compound  space group  case  theory  cell volume per atom [Å3/atom]  measured
HfSnS4  Cmmm  -  PET-OMAD-S (machine-learned potential)  22.4  -
beta-Si3N4  P63/m  +2% biaxial strain in the (0001) plane  DFT-PBE  11.0  unstrained Si3N4 (P63/m): volume = 10.39 Å³/atom (150 K, diffraction)
WReS2Te2  Pmn21  -  rev-vdW-DF2  21.6  -
Sb₂InP₃  P-6m2, no. 187  -  MACE-MPA-0 (machine-learned potential)  27.6  -
MgSnO₂  P2₁/m, no. 11  +0.5% [010] uniaxial strain  DFT-PBEsol  15.9  -
MgHfSi₂O₇  C2, no. 5  -1.5% [010] uniaxial strain  DFT-PBE  11.6  -
wurtzite indium nitride  -  -  DFT (LDA)  15.3  volume = 15.39 Å³/atom (diffraction)
ordered InSe₀.₇₅S₀.₂₅  P3m1, no. 156  -  PET-MAD-S 1.6+D3(BJ) (machine-learned potential)  28.6  -
YAlN₂  P3m1, no. 156  -  DFT-PBEsol  14.0  -
Ti2C  Fd-3m  +1.5% biaxial strain in the (001) plane  DFT-r2SCAN  13.5  -
ordered In₀.₅Ga₀.₅S  P-6m2, no. 187  -  PBE+D4  23.6  -
Nb₂WMoS₈  Pmm2, no. 25  +1% isotropic strain within the (010) plane  rev-vdW-DF2  18.5  -
WS3  Pm-3m  -  PET-MAD-S 1.6 (machine-learned potential)  25.3  -
hcp gold  P6₃/mmc, no. 194  starting from hexagonal close packing  PET-MAD-S 1.6 (machine-learned potential)  17.9  volume = 17.77 Å³/atom (diffraction)
Ta2Nb2AsP3  C2  -1% uniaxial strain along [100]  PET-OMat-S (machine-learned potential)  16.4  -
zinc-blende silver iodide  -  I-4m2 symmetry prior to optimization  PET-OMat-S (machine-learned potential)  36.4  volume = 34.31 Å³/atom (diffraction)
Sr₂HfSnSe₆  P4/mmm, no. 123  under 2.5 GPa  DFT-PBEsol  26.9  -
Hf2ZrS3Se3  P3m1  -  PBE+D3(BJ)  22.9  -
Ba₂SnTiO₆  P4/mmm, no. 123  -  DFT-PBEsol  13.3  -
Ga2AlP3  Cm  Cm order with 44% unlike pairs  GFN1-xTB (tight binding)  22.1  -
dinickel boride  I4/mcm, no. 140  +2% isotropic strain within the (110) plane  PET-OMat-S (machine-learned potential)  9.0  unstrained Ni2B (I4/mcm): volume = 8.82 Å³/atom (diffraction)
strontium metaniobate  P4/mmm, no. 123  -  DFT-PBEsol  13.6  SrNb2O6 (P21/c): volume = 13.18 Å³/atom (diffraction)
beta-quartz silica  -  -  PBE+D2  13.9  volume = 13.23 Å³/atom (diffraction)
magnesium germanium nitride  P-6m2, no. 187  -  DFT (LDA)  14.2  -
CsSrGa₄H₄  P2/m, no. 10  -  DFT-PBEsol  18.0  -
Bi2Te3  R-3m  -  DFT (LDA)  32.5  volume = 33.95 Å³/atom (diffraction)
ordered W₀.₆Mo₀.₄N  P-6m2, no. 187  +1.6% [11-20] uniaxial strain  DFT-PBEsol  10.1  -
cubic indium germanate  -  -  DFT-r2SCAN  10.5  In2Ge2O7 (C2/m): volume = 12.54 Å³/atom (diffraction)
filled skutterudite LaFe₄P₁₂  -  -  DFT-PBE  14.1  volume = 14.13 Å³/atom (diffraction)
AuAlPI  R3m  -  PBE+D3(BJ)  21.3  -
cubic silver oxide  Pn-3m, no. 224  -0.8% isotropic strain within the (001) plane  DFT-PBE  18.6  unstrained Ag2O (Pn-3m): volume = 17.50 Å³/atom (diffraction)
HfTaSi₂O₈  C2/m, no. 12  -1.5% isotropic strain within the (100) plane  PBE+D3(BJ)  12.2  -